Compound; Space group; Functional; Remark; Result; observed
ordered ZnGa₁.₅Al₃.₅; P2/m; r2SCAN; -; resistivity times mean free path along worst axis 10.1 ×10⁻¹⁶ Ω m²; -
rock-salt HgTe; Fm-3m; r²SCAN+rVV10; metallic, and in good metals electrons carry most of the heat; "bulk over shear modulus 3.05; longitudinal sound speed 2.92 km/s; transverse sound speed 1.39 km/s; mean sound speed 1.57 km/s; Debye temperature 155 K; minimum lattice thermal conductivity 0.35 W/(m K)"; HgTe (F-43m): longitudinal speed of sound = 2.76 km/s (298 K), Debye temperature = 147.5 K (calorimetric, limit T to 0 K)
CaMn₄Si₄Zr; P4/mmm; r2SCAN; -; resistivity times mean free path along worst axis 22.8 ×10⁻¹⁶ Ω m²; -
AgCuO₈Se₂; P1̄; r²SCAN+U; -; net moment 0.00 μB per atom; -
Gd₂MgTh; P4/mmm; r2SCAN; -; "electrons per atom (filled shells, Gd 5d) 2.3; band centre from the Fermi level (filled shells, Gd 5d) -1.21 eV; electrons per atom (filled shells, Gd 4f) 7.0; band centre from the Fermi level (filled shells, Gd 4f) -5.41 eV; electrons per atom (filled shells, Th 6d) 3.1; band centre from the Fermi level (filled shells, Th 6d) -1.29 eV"; -
AlMg₃Sr; P2₁/m; r2SCAN; -; states at the Fermi level 0.49 per eV per atom; -
Al₂HfTi₂; P4/mbm; r2SCAN; -; sizes of spin moments (with spin-orbit coupling, Ti) 0.85 μB; -
gallium albite (GaNaO₈Si₃); -; r²SCAN + spin-orbit coupling; -; "valence spin splitting 0.00 meV; valence spin splitting coefficient α 0.00 eV Å; conduction spin splitting 0.00 meV; conduction spin splitting coefficient α 0.00 eV Å"; -
F₃NOs; Cmcm; HSE06; -; "sizes of the largest moments within atomic spheres (N) 0.44 μB; sizes of the largest moments within atomic spheres (Os) 0.42 μB"; -
C₃Ga₃Nb₂Ta₄; C2/c; r2SCAN; -; "mean Bader charge (Ta) 1.35 e; mean Bader charge (Nb) 1.26 e; mean Bader charge (Ga) -0.68 e; mean Bader charge (C) -1.96 e"; -
CsH₂Pd; Cmcm; r2SCAN; -; "states at the Fermi level per eV per atom of its element (Pd 4d) 0.12; states at the Fermi level per eV per atom of its element (H 1s) 0.073"; -
K3Bi2PuTe6; C2/m; r²SCAN+rVV10; -; "electrons per atom (filled shells, Pu 5f) 5.3; band centre from the valence band top (filled shells, Pu 5f) -0.54 eV; electrons per atom (filled shells, Te 5s) 1.8; band centre from the valence band top (filled shells, Te 5s) -10.17 eV; electrons per atom (filled shells, Te 5p) 4.7; band centre from the valence band top (filled shells, Te 5p) -1.69 eV"; -
C₂InNb₄Sn; P6̄m2; r2SCAN; -; "states at the Fermi level per eV per atom of its element (Nb 4d) 0.71; states at the Fermi level per eV per atom of its element (In 5s) 0.030; states at the Fermi level per eV per atom of its element (In 5p) 0.16; states at the Fermi level per eV per atom of its element (Sn 5s) 0.082; states at the Fermi level per eV per atom of its element (Sn 5p) 0.23; states at the Fermi level per eV per atom of its element (C 2p) 0.095"; -
AgBa₈Pd₃; R3̄m; r²SCAN+rVV10; -; energy of formation -0.34 eV per atom; -
Na₈CmO₆; P1̄; r2SCAN; -; "sizes of spin moments (with spin-orbit coupling, Cm) 5.44 μB; net spin moment (with spin-orbit coupling) 5.87 μB per formula unit"; -
InS; Immm; r²SCAN+rVV10; -; "bulk over shear modulus 2.23; longitudinal sound speed 3.80 km/s; transverse sound speed 2.01 km/s; mean sound speed 2.25 km/s; Debye temperature 226 K; minimum lattice thermal conductivity 0.50 W/(m K)"; -
Ba₂Bi₇Pd₁₂; P3̄; r2SCAN; -; "electrons per atom (filled shells, Ba 5p) 6.0; band centre from the Fermi level (filled shells, Ba 5p) -13.67 eV; electrons per atom (filled shells, Pd 4d) 9.4; band centre from the Fermi level (filled shells, Pd 4d) -2.73 eV; electrons per atom (filled shells, Bi 6s) 1.8; band centre from the Fermi level (filled shells, Bi 6s) -11.19 eV"; -
Sr2LuOsO6; P21/c; HSE06; -; computed least direct gap 2.36 eV; -
AuMg₂Rh₂Sc₅; P4/mbm; r2SCAN; -; "shear modulus 29.4 GPa; Young's modulus 78.9 GPa; Poisson ratio 0.34; density 5.37 g/cm³; hydrostatic bulk modulus 82.4 GPa; universal anisotropy index 0.72"; -
Ga₂Ni₃Pt₃; Pmmm; r2SCAN; -; "elastic constant (C11) 315 GPa; elastic constant (C12) 169 GPa; elastic constant (C13) 178 GPa; elastic constant (C22) 309 GPa; elastic constant (C23) 170 GPa; elastic constant (C33) 286 GPa"; -
F₅Fe₃O; Pmn2₁; r²SCAN+U; -; "mean Bader basin volume (Fe) 9.0 Å³; mean Bader basin volume (O) 13.8 Å³; mean Bader basin volume (F) 13.1 Å³"; -
Pt₂SnY; P6₃/mmc; r2SCAN; -; "interband ε2 (3 eV) 10; interband ε2 (5 eV) 9.2"; -
AlInPd₃; P2₁/m; r2SCAN; -; energy of formation -0.63 eV per atom; -
C₁₂HNF₁₀; C2; r²SCAN+rVV10; -; volume 10.8 Å³ per atom; volume = 11.48 Å³/atom (130 K, diffraction)